LaF2I (R-3m), +3% biaxial strain in the (0001) plane by DD-r²SCANH -> computed band gap 5.99 eV
K2LiGaF6 (Fm-3m, no. 225), at 5 GPa by r2SCAN -> computed band gap 7.92 eV
Ca2Cu2AsSb (P-6m2) by r2SCAN -> lattice constant a 4.310 Å, lattice constant c 8.102 Å, density 5.147 g/cm³, mean distance to the nearest neighbour 2.711 Å
yavapaiite-type SrGeP2O8 (C2/m, no. 12), +1.2% (001) biaxial strain by DD-r²SCANH -> computed band gap 8.35 eV
CaGdSeS (P4mm) by HISS (remark: not the ground state) -> density of states within about 0.2 eV of the Fermi level 0.241 states/eV per atom, spin polarisation near the Fermi level 10.23 %, largest spin moment on one atom 7.112 μB
C16H10ZnN4O2 (P-1, no. 2), +1.2% [100] uniaxial strain by SevenNet-l3i5+D3(BJ) (machine-learned potential) -> volume 9.4 Å³/atom
CdGa4As4Se (R3m, no. 160) by AK13 -> computed smallest direct gap 1.179 eV
zinc metasilicate (ZnSiO3) (Ibam, no. 72) by PBEsol (remark: doubtful: a label or description may not fit the structure that was computed) -> volume 14.0 Å³/atom; vs experimental value: ZnSiO3 (C2/c): volume = 11.05 Å³/atom (diffraction)
Pd2Co8Ni (C2/m, no. 12) by r2SCAN -> mean distance from the Pd site to its 12 nearest neighbours 2.604 Å
Na2PtS2 (Immm, no. 71), +0.8% [010] uniaxial strain by HSE06 -> computed smallest direct gap 2.685 eV, hole mass (harmonic mean over directions) 1.048 m_e, energy relative to the unstrained cell 0.226 meV/atom, uniaxial stress, positive in tension 0.610 GPa
NaGeSb (P63mc, no. 186) by PET-OMAD-S (machine-learned potential) -> elastic constant C44 12.03 GPa, Poisson's ratio (Hill average) 0.257, longitudinal speed of sound in a polycrystal 3.365 km/s, transverse speed of sound in a polycrystal 1.925 km/s, elastic Debye temperature 211.5 K
CaLaFe4Ge4 (P4/mmm, no. 123), in the unit cell of CaLaRu4Ge4 by r2SCAN -> density of states within about 0.2 eV of the Fermi level 0.677 states/eV per atom
BaFeRhO6 (P312, no. 149), at 1.5 GPa by PBEsol (remark: doubtful) -> volume 13.5 Å³/atom
Ga2Al4Sb3As3 (Cm, no. 8) by MACE-MPA-0 (machine-learned potential) -> bulk modulus 56 GPa
ScNiGa (P-62m), -3% uniaxial strain along [1-100] by PBEsol -> uniaxial stress, positive in tension -3.806 GPa
BaCrO4 (I41/a), at 5 GPa by r2SCAN -> mean electron effective mass 3.50 m_e